| Crystal | Symmetry | System | Functional | Remark | Result | experimental value |
|---|---|---|---|---|---|---|
| cubic perovskite YAlO$_{3}$ | Pm$\bar{3}$m | pressurized to 7.5 GPa | PBE0@PBE | - | calculated E$_{g}$ 5.45 eV | - |
| VNbS2Se2 | P-6m2 | at 1.5 GPa | PBE+D3(BJ) | - | a-axis length 3.279 Å; lattice parameter c 11.86 Å; mass per unit volume 5.502 g cm⁻³; average nearest-neighbor distance ⟨d$_{NN}$⟩ 2.465 Å | - |
| SnGeTe2 | - | sheet | PBE0@PBE | - | ionisation energy 4.99 eV | - |
| ScAl3C3 | P63/mmc | -1% uniaxial strain along [0001] | r2SCAN | without LO-TO splitting | highest-frequency Γ mode without LO–TO splitting 865 cm⁻¹ | - |
| AuAlF4 | Cmmm | - | HSE06@PBE | - | calculated E$_{g}$ 1.85 eV | - |
| Ga$_{2}$AlNAs$_{2}$ | Pm | - | HSE06+D3(BJ) | - | calculated minimum direct energy gap 0.226 eV | - |
| SrNiOTe | Cmcm | - | PBEsol | - | distance from strontium to the furthest atom in its first coordination sphere 2.573 Å | - |
| LaY$_{3}$O$_{6}$ | Cm | under uniaxial strain of +1.6% in the [001] direction | PBEsol | doubtful | direction-averaged hole mass m$_{h}$ (harmonic mean) 1.070 m₀ | - |
| ordered ZnSe$_{0.2}$Te$_{0.8}$ | R3m | - | PBEsol | - | mass per unit volume 5.672 g cm⁻³; average nearest-neighbor distance ⟨d$_{NN}$⟩ 2.570 Å; a-axis length 4.236 Å; lattice parameter c 51.79 Å; average distance from the Zn site to its 4 nearest neighbors 2.593 Å | - |
| ScIn$_{2}$AlN$_{4}$ | Cmmm | - | PET-OMAD-S (machine-learned potential) | - | average volume per atom 11.2 Å3/atom | - |
| zinc-blende GaP | F-43m | +2.4% biaxial strain in the (001) plane | GFN1-xTB (tight binding) | - | average volume per atom 23.1 Å3/atom | unstrained GaP (F-43m): volume = 20.24 Å³/atom (diffraction) |
| ZrSn3S4Se4 | P3m1 | - | rev-vdW-DF2 | - | E$_{f}$ -0.67 eV/atom | - |
| double perovskite Ba$_{2}$MgWO$_{6}$ | Fm$\bar{3}$m | under uniaxial strain of -3% in the [001] direction | MACE-MPA-0 (machine-learned potential) | without LO-TO splitting | highest-frequency Γ mode without LO–TO splitting 789 cm⁻¹ | unstrained Ba2MgWO6 (Fm-3m): highest zone-centre phonon = 812 cm⁻¹ (powder, Raman) |
| SnGeSi$_{4}$O$_{12}$ | C2 | - | LAK | - | calculated minimum direct energy gap 4.630 eV | - |
| W$_{2}$Mo$_{2}$Se$_{7}$Te | Pm | (100)-plane biaxial strain: +1.5% | LDA | - | calculated minimum direct energy gap 1.234 eV | - |
| 2H-CuAlO$_{2}$ | - | (0001)-plane biaxial strain: -1.2% | PBE | - | average volume per atom 10.0 Å3/atom | unstrained CuAlO2 (P63/mmc): volume = 9.99 Å³/atom (diffraction) |
| MoSSe | P-6m2 | +0.5% uniaxial strain along [0001] | LDA | - | average volume per atom 18.3 Å3/atom | - |
| TaZrS$_{4}$ | P2/m | - | PBE+D3(BJ) | - | density of states within about 0.2 eV of the Fermi energy 0.344 states/eV per atom | - |
| IrAgCuIn | Pmmm | (001)-plane biaxial strain: -2.25% | PET-MAD-S 1.6 (machine-learned potential) | - | strain energy per atom 13.17 meV/atom; mean in-plane stress σ$_{∥}$ (positive = tensile) -6.515 GPa | - |
| Al$_{2}$SnO$_{5}$ | Cmcm | (001)-plane biaxial strain: +0.8% | MACE-MPA-0 (machine-learned potential) | - | average volume per atom 11.4 Å3/atom | - |
| InSc3N4 | P-6m2 | +2.25% shear strain between [11-20] and [0001] | PBE+D3(BJ)-ATM | - | direction-averaged hole mass m$_{h}$ (harmonic mean) 0.299 m₀; strain energy per atom 2.386 meV/atom; stress in shear 2.487 GPa | - |
| ordered Ge$_{0.5}$Si$_{0.5}$O$_{2}$ | C222$_{1}$ | - | PBE | doubtful | average nearest-neighbor distance ⟨d$_{NN}$⟩ 1.667 Å | - |
| NbOCl$_{3}$ | P$\bar{4}$2$_{1}$m | under uniaxial strain of +2.4% in the [100] direction | rev-vdW-DF2 | doubtful: the differences between the cells may be largely numerical noise or rounding | electron band mass 5.76 m₀ | - |
| ordered W$_{0.5}$Mo$_{0.5}$ | R$\bar{3}$m | - | PBEsol | - | E$_{f}$ 0.40 eV/atom | - |
| TlPbClI2 | P4/mmm | at 1.5 GPa | RPBE | - | average volume per atom 44.8 Å3/atom | - |
| Sn3GeSSe2Te | - | sheet | HSE06 | doubtful | ionisation energy 4.72 eV | - |
| TiVO$_{4}$ | Cmmm | keeping the HfVO$_{4}$ lattice | BLYP | - | magnetic moment per atom 0.17 μB per atom | - |
| Ga4Al2PAs5 | Cm | -1.5% biaxial strain in the (100) plane | PBEsol | - | calculated minimum direct energy gap 0.984 eV | - |
| TaNbO$_{5}$ | Pm | - | TPSS | doubtful | electron band mass 0.52 m₀ | - |
| fcc Cu | - | - | revPBE | - | single-crystal elastic constant C44 73.42 GPa; VRH Poisson's ratio 0.333; longitudinal wave speed c$_{L}$ in a polycrystal 4.712 km s⁻¹; aggregate shear-wave velocity V$_{S}$ 2.356 km s⁻¹; Debye temperature from elastic constants 340.7 K | C44 = 75.1 GPa (fcc, single crystal, 298 K), Poisson's ratio = 0.35 (298 K), longitudinal speed of sound = 4600 m/s (293 K), transverse speed of sound = 2250 m/s, or 2.25 km/s (polycrystal, ultrasonic), Debye temperature = 343 K (calorimetric, low temperature) |
| CuSn2Sb2 | P-3m1 | at 2 GPa | PBE | - | average volume per atom 23.9 Å3/atom | - |
| Ti2SiGe | P-6m2 | - | PBEsol | - | lowest ω$_{opt}$(Γ) (< 0 if imaginary) 179.3 cm⁻¹ | - |